{"compound": "Hf1 N3 Nb1 V1", "space_group": "No. 8", "method": "r²SCAN+SOC", "E_form [eV/atom]": -1.3}
{"compound": "K6AgAuO2", "space_group": "P-6m2", "method": "AM05", "E_form [eV/atom]": -0.6}
{"compound": "C7 Si9", "space_group": "No. 160", "method": "PET-OMAD-S (machine-learned potential)", "E_form [eV/atom]": 0.4}
{"compound": "Ag1 Be1 Cu1 Sn1 Te4", "space_group": "No. 82", "method": "GGA-PBEsol", "E_form [eV/atom]": -0.1}
{"compound": "B1 Ga1 P2", "space_group": "No. 156", "method": "GGA-PBEsol", "E_form [eV/atom]": -0.2}
{"compound": "Ba3 F1 In1 O4", "space_group": "No. 140", "method": "HSE", "E_form [eV/atom]": -2.6}
{"compound": "Hf2 S3 Se3 Zr1", "space_group": "No. 156", "method": "r²SCAN+rVV10", "remark": "doubtful: it includes the strain energy of another functional's geometry", "E_form [eV/atom]": -1.7}
{"compound": "B1 Ba3 N3", "space_group": "No. 123", "method": "r²SCAN", "E_form [eV/atom]": -1.0}
{"compound": "Au1 Ta2", "space_group": "No. 140", "method": "PET-OMat-S (machine-learned potential)", "E_form [eV/atom]": 0.1}
{"compound": "L12 VPd3", "method": "SCAN+rVV10", "remark": "not the ground state", "E_form [eV/atom]": -0.3}
{"compound": "BaAu2InS4", "space_group": "I222", "method": "HSE", "E_form [eV/atom]": -0.8}
{"compound": "SrS2O6", "space_group": "R3", "method": "LDA", "E_form [eV/atom]": -2.1}
{"compound": "Cs2 K2 Sb2 Zn1", "space_group": "No. 166", "method": "r²SCAN", "E_form [eV/atom]": -0.6}
{"compound": "Cu4 Ru1 Ti1", "space_group": "No. 216", "method": "r²SCAN+rVV10", "E_form [eV/atom]": 0.0}
{"compound": "Ca2 O4 Sn1", "space_group": "No. 55", "method": "r²SCAN", "E_form [eV/atom]": -2.7}
{"compound": "ordered In0.25Ga0.25Al0.5P0.5Sb0.5", "space_group": "No. 3", "method": "HSE", "E_form [eV/atom]": -0.3}
{"compound": "ordered Sr0.5Ca0.5C2N2S2", "space_group": "No. 5", "method": "HSE", "E_form [eV/atom]": -0.5}
{"compound": "Al1 Li1 Te2", "space_group": "No. 156", "method": "r²SCAN", "E_form [eV/atom]": -0.7}
{"compound": "Cs1 Hg1 Na1 O2", "space_group": "No. 107", "method": "r²SCAN", "E_form [eV/atom]": -1.0}
{"compound": "Au1 Bi1 Cs2", "space_group": "No. 63", "method": "r²SCAN", "E_form [eV/atom]": -0.6}
{"compound": "ordered CdPbAs0.5PSb0.5", "space_group": "No. 5", "method": "optB86b-vdW", "remark": "doubtful: it includes the strain energy of another functional's geometry", "E_form [eV/atom]": 0.1}
{"compound": "Al2 Se3", "space_group": "No. 109", "experiment": "Al2 Se3 (Cc): formation enthalpy -569 kJ/mol, or -1.18 eV/atom (298 K, thermochemical tables)", "method": "rMS-RPBEl", "E_form [eV/atom]": -0.9}
{"compound": "Ge1 Pd1 Si1 V1", "space_group": "No. 31", "method": "GGA-PBEsol", "E_form [eV/atom]": -0.3}
{"compound": "Mo3 Rh1 Ti4", "space_group": "No. 47", "method": "BEEF-vdW", "remark": "doubtful: it includes the strain energy of another functional's geometry", "E_form [eV/atom]": -0.3}